Calculated properties

Calculations on BaFeNiP2O8 (R3) with hybrid DFT (HSE06) (remark: doubtful: the run may have ended in a false, metastable or unconverged electronic or spin state) yield a computed band gap of 0.0 eV.

With HSE06+D3, we obtain for AlBr3 (C2/m) a computed band gap of 5.0 eV.

Calculations on Nb8Ta3(001) (C2/m) (18.6 Å slab) with HSE12 yield a computed band gap of 0.0 eV.

With rSCAN, we obtain for MgCaS2 (Cmcm) a computed band gap of 3.4 eV.

Calculations on MnSrTeO6(11-20) (P312) (5.1 Å slab) with HSE12 yield a computed band gap of 3.6 eV.

Calculations on Al5CuMn4(110) (P4/mmm) (3.9 Å slab) with PBEsol+DMFT yield a computed band gap of 0.0 eV.

With DFT-PBEsol, we obtain for LaYMo2N6 (Pm) a computed band gap of 1.2 eV.

Calculations on Al2O3 (C2/c) with hybrid DFT (HSE06) yield a computed band gap of 6.5 eV. As measured, Al2O3 (R-3c) has a band gap of 8.8 eV.

Calculations on YTiCu3Pd3 (Pm) with DFT-PBEsol yield a computed band gap of 0.0 eV.

With hybrid DFT (HSE06), we obtain for Y2SrF8(001) (C2) (5.1 Å slab) a computed band gap of 8.5 eV.

With HSE12s, we obtain for a sheet of MgBi2F12 (P-1) (1 layer) a computed band gap of 5.5 eV.

Calculations on a 2D sheet of Ti2SbTe2 (R-3m) (3L) with HSEsol yield a computed band gap of 0.0 eV.

Calculations on a (100) slab of Sn3ScMg2 (approximately 9 Å in thickness, {110}-oriented in the parent tetragonal frame, cadmium in place of the outermost magnesium) with HISS yield a computed band gap of 0.0 eV.

With hybrid DFT (HSE06), we obtain for the (100) surface of Ba2YO3F (P4/nmm) (4.3 Å film) a computed band gap of 3.8 eV.

Calculations on PbCd2Sn2SeTe4 (Cmmm) with DFT-PBEsol yield a computed band gap of 0.0 eV.

Calculations on PtRbO6I (P312) with DFT-PBEsol yield a computed band gap of 2.0 eV.

Calculations on MgZn2SnSe4 (I-42m) with DSH yield a computed band gap of 1.6 eV.

With hybrid DFT (HSE06), we obtain for the (10-11) surface of Mg6PtAg2 (P-3m1) (3.7 Å film) a computed band gap of 0.0 eV.

With hybrid DFT (HSE06), we obtain for the (001) surface of Ti2TaNb8 (C2/m) (12.3 Å film) a computed band gap of 0.0 eV.

With HISS, we obtain for SrS3(010) (Aea2) (8.1 Å slab) a computed band gap of 3.1 eV.

Calculations on SnPd2(10-10) (P-62m) (12.8 Å slab) with hybrid DFT (HSE06) yield a computed band gap of 0.0 eV. In the lab, bulk SnPd2 (C37, Pnma) shows a band gap of 0 eV (a metal, no gap).

With hybrid DFT (HSE06), we obtain for scheelite NbLaO4(101) (4.9 Å slab) a computed band gap of 5.8 eV. Experiment gives bulk NbLaO4 (monoclinic fergusonite, C2/c) a band gap of 4.35 eV (powder, UV-vis diffuse reflectance).

Calculations on Li2GeO3 (Imm2) with DFT (r2SCAN) yield a computed band gap of 3.6 eV. In experiments on Li2GeO3 (Cmc21), the optical gap is 6.0 eV.

Calculations on Al2Zn3Mg2 (C2/m) with HSE12 yield a computed band gap of 0.0 eV.

With hybrid DFT (HSE06), we obtain for Bi2BaO6(010) (Fddd) (6.1 Å slab) a computed band gap of 2.8 eV. In experiments on bulk Bi2BaO6 (P-31m), the optical gap is 2.6 eV (diffuse reflectance).

With HSEsol, we obtain for Mo4Zr(100) (I4/m) (7.2 Å slab) a computed band gap of 0.0 eV.

With hybrid DFT (HSE06), we obtain for RuCaO3 (Pnma) a computed band gap of 0.0 eV. Measurements on it find a band gap of 0 eV (a metal, no gap).

Calculations on IrTa4(100) (I4/m) (10.7 Å slab) with DFT-PBEsol yield a computed band gap of 0.0 eV.

Calculations on AgPt2Mg4(0001) (R-3m) (14.2 Å slab) with hybrid DFT (HSE06) yield a computed band gap of 0.0 eV.

With hybrid DFT (HSE06), we obtain for a (311) film of AuAl2 (about 13 Å thick, with Sn for the outermost Al) a computed band gap of 0.0 eV.

With HISS, we obtain for the (110) surface of YMn4Si2 (Cmmm) (14.7 Å film) a computed band gap of 0.0 eV.

Calculations on Zr3SiO(100) (Cmcm) (3.5 Å slab) with hybrid DFT (HSE06) yield a computed band gap of 0.0 eV.